{"compound": "AuPd2Si4", "space_group": "R-3m", "method": "rev-vdW-DF2", "remark": "doubtful: it includes the strain energy of another functional's geometry", "formation energy from the elements [eV atom⁻¹]": -0.1}
{"compound": "InAg2Sr2", "system": "(101) thin film, about 9 Å thick, orientation given in the ordered crystal's axes, with sodium in place of the outermost strontium", "method": "HSE", "work function φ [eV]": 2.8}
{"compound": "LaO3", "space_group": "Cmcm", "system": "(001) facet, thickness t = 8.3 Å", "method": "rMS-RPBEl", "electron affinity χ [eV]": 3.2}
{"compound": "Sn2TiS2SeTe3", "space_group": "P1", "method": "r2SCAN+D3(BJ)", "avg. distance from Sn to its 6 NNs [angstrom]": 2.807}
{"compound": "HgCs2F6", "space_group": "Fm-3m", "system": "point defect V_F^{0}, supercell size: 36 atoms", "method": "r²SCAN", "D(E) averaged from about 0.4 eV below to about 0.4 eV above EF [states/eV per atom]": 0.590}
{"compound": "RbSbF3Br", "space_group": "P-1", "method": "GGA-PBEsol", "cell volume per atom [Å³/atom]": 22, "expt.": "volume 22.29 Å³/atom (diffraction)"}
{"compound": "BaLa2Pt", "space_group": "R-3m", "system": "(11-20) surface, 8.4 Å film", "method": "HSE", "D(E) averaged from about 0.2 eV below to about 0.2 eV above EF [states/eV per atom]": 1.279}
{"compound": "CdZn3Se4", "space_group": "Pmm2", "system": "neutral Zn-on-Cd antisite, 32-atom cell, from the pure elements", "method": "SevenNet-0 (machine-learned potential)", "defect formation energy [eV]": -0.2}
{"compound": "potassium dithiomolybdate", "space_group": "C2/c", "system": "(001) facet, thickness t = 8.2 Å", "method": "r2SCAN+rVV10", "theoretical minimum direct band gap [eV]": 2.690}
{"compound": "SrBe2PAs", "space_group": "I4mm", "method": "r²SCAN", "hole eff. mass (directional harmonic avg.) [m_0]": 0.233}
{"compound": "rubidium metavanadate", "space_group": "Pbcm", "system": "(010) facet, thickness t = 11.3 Å", "method": "BLYP", "remark": "doubtful: it includes the strain energy of another functional's geometry", "E_surf [J/m2]": 0.2}
{"compound": "L12 Pt3Mg", "method": "HSE", "remark": "doubtful: it includes the strain energy of another functional's geometry", "formation energy from the elements [eV atom⁻¹]": -0.7, "expt.": "formation enthalpy -0.461 eV per atom (at 298 K, by solution calorimetry)"}
{"compound": "Al3RuTa2", "space_group": "P6_3/mmc", "system": "point defect Ta_Ru^{0}, supercell size: 36 atoms", "method": "DFT-LDA", "D(E) averaged from about 0.4 eV below to about 0.4 eV above EF [states/eV per atom]": 0.659}
{"compound": "MgCa2Ba", "space_group": "P4/mmm", "system": "(110) facet, thickness t = 11.1 Å", "method": "r2SCAN+SOC", "D(E) averaged from about 0.2 eV below to about 0.2 eV above EF [states/eV per atom]": 1.349}
{"compound": "Zn5MgSe6", "space_group": "P-62m", "method": "HSE", "theoretical electronic band gap [eV]": 1.3}
{"compound": "Sn3ZrS7Se", "space_group": "Pm", "system": "nanosheet, 2-layer slab", "method": "DFT-LDA", "electron affinity χ [eV]": 6.1}